First-principles data

According to r²SCAN, tetragonal Ti2Cu3 in No. 129 (under biaxial strain of +1.2% in the (001) plane) has a V/N of 13.7 Å3/atom. Experimentally, unstrained Ti2Cu3 (P4/nmm) has a volume of 13.67 Å³/atom (diffraction).
According to r²SCAN, monoclinic Al4Te3O3 in No. 8 has a formation enthalpy of -1.67 eV/atom.